Calculated properties

Ga₂In₄P₃As₃ [Cm], ε_biax = -1.5% in the (001) plane, all other strains zero
functional: HSE06@PBE
calculated energy gap: 1.1 eV

Zr₂GeSiO₈ [I-4], ε_biax = -3% in the (001) plane, all other strains zero
functional: GGA-PBEsol
calculated energy gap: 4.4 eV

GaBiPAs [Pmm2]
functional: HSE
calculated energy gap: 0.0 eV

In₄SeS₃ [P1], -0.75% (001) biaxial strain
functional: PBEsol+D3
calculated energy gap: 1.0 eV

MoTe₂, isolated sheet, uniaxial ε = +4.8% along the shortest lattice translation
functional: r²SCAN
calculated energy gap: 1.0 eV

MgSiF₆ [P4/mmm]
functional: HSE06@PBE
calculated energy gap: 3.8 eV

ZrPbO₂Se [P4/mmm], P = 3 GPa
functional: PBE0
calculated energy gap: 2.1 eV

Ga₃InSe₃S [P3m1], +0.8% (0001) biaxial strain
functional: HSE06@PBE
calculated energy gap: 1.2 eV

cubic BN
functional: PBE0
calculated energy gap: 6.5 eV
measured: band gap 6.1 eV (zinc blende, indirect)

RbKZn2F6 [Fm-3m]
functional: HSE06@PBE
calculated energy gap: 6.1 eV

half-Heusler BiNiMg, P = 2 GPa
functional: GGA-PBE
calculated energy gap: 0.0 eV

Mg2Cd3HgTe6 [Cm], +3% biaxial strain in the (100) plane
functional: GGA-PBE
calculated energy gap: 0.6 eV

MnPt [P4/mmm], +3% [001] uniaxial strain
functional: r²SCAN
calculated energy gap: 0.0 eV
measured: unstrained MnPt (P4/mmm): band gap 0 eV (metallic, no gap)

HfSSe [P3m1], +2% (0001) biaxial strain
functional: GW (G0W0@PBE)
calculated energy gap: 1.6 eV

Al₃Ga₂InN₆ [P3m1], -0.8% (11-20) biaxial strain
functional: HSE06@PBE
calculated energy gap: 2.3 eV

HfZnO₃ [R3c]
functional: HSE06@PBE
calculated energy gap: 5.4 eV